Simulation summary

rhombohedral chromium(III) bromide by HSE06 => formation energy -1.1 eV per atom [lab value: formation enthalpy -1.11 eV/atom (298 K)]
SrAuSi3 [I4mm] by BLYP => longitudinal speed of sound 4.22 km/s, transverse speed of sound 2.25 km/s, Debye temperature 270 K [lab value: Debye temperature 410 K (BaNiSn3 type, polycrystal, calorimetric, specific heat)]
O'3-NaNiO2 [C2/m] by r2SCAN => lattice constant a 5.332 Å, lattice constant b 2.826 Å, lattice constant c 5.544 Å, cell angle β 110.92 degrees [lab value: a = 5.319, b = 2.845, c = 5.583 Å (Rietveld refinement of powder X-ray and neutron diffraction, on the paper's own axes)]
gadolinium calcium oxoborate [Cm] by PBE => volume 13 Å³ per atom [lab value: volume 12.49 Å³/atom (diffraction)]
hcp Tm [P63/mmc] by PET-OMat, Reuss's bound at 300 K, on a structure that the potential relaxed and DFT didn't => bulk modulus 39 GPa [lab value: bulk modulus 44.5 GPa (hcp, 300 K)]
Cr3Si-type triniobium aluminide by r2SCAN => volume 17 Å³ per atom
chromous chloride [Pnnm] by revPBE+D3 (remark: D3 may have made this false) => lattice constant a 5.726 Å, lattice constant b 6.408 Å, lattice constant c 3.403 Å [lab value: a = 6.624, b = 5.974, c = 3.488 Å (X-ray powder diffraction, on the paper's own axes)]
monoclinic copper germanium sulphide by OFR2 => lattice constant a 6.394 Å, lattice constant b 11.159 Å, lattice constant c 6.423 Å, cell angle β 109.04 degrees [lab value: a = 6.44, b = 11.32, c = 6.43 Å (on the paper's own axes)]
γ-trisilicon tetranitride [Fd-3m] by LDA => longitudinal speed of sound 12.8 km/s, transverse speed of sound 8.04 km/s, Debye temperature 1299 K [lab value: longitudinal speed of sound 12.55 km/s (cubic spinel (gamma), ceramic, Brillouin scattering), transverse speed of sound 7.84 km/s (cubic spinel (gamma), ceramic, Brillouin scattering); Si3N4 (phase not stated): Debye temperature 1248 K]
TaCl3 [C2/m] by r2SCANh => calculated least direct gap 1.32 eV
cubic tin monotelluride by revPBE => formation energy -0.3 eV per atom [lab value: formation enthalpy -60.7 kJ/mol, or -0.315 eV/atom (298 K)]
Sr$_{4}$V$_{2}$O$_{21}$Se$_{6}$ [Fdd2] by BEEF-vdW => lattice constant a 12.380 Å, lattice constant b 26.099 Å, lattice constant c 13.348 Å [lab value: a = 12.158, b = 25.161, c = 12.859 Å (296 K, diffraction, on the paper's own axes)]
H-phase AlTi$_{2}$C by vdW-DF-cx => bulk modulus 144 GPa [lab value: bulk modulus 139.6 GPa (300 K, resonant ultrasound spectroscopy)]
CsCdAuS$_{2}$ (cesium cadmium gold sulfide) [Cmme] by r2SCAN+rVV10 => lattice constant a 6.532 Å, lattice constant b 13.949 Å, lattice constant c 6.056 Å [lab value: a = 6.583, b = 14.055, c = 6.037 Å (diffraction, on the paper's own axes)]
wurtzite aluminium nitride [P6$_{3}$mc] by HSE06 => calculated band gap 5.6 eV [lab value: band gap 6.0 eV (direct)]
Cu$_{3}$SbSe$_{3}$ [Pnma] by PBE0 => volume 21 Å³ per atom [lab value: volume 20.70 Å³/atom (diffraction)]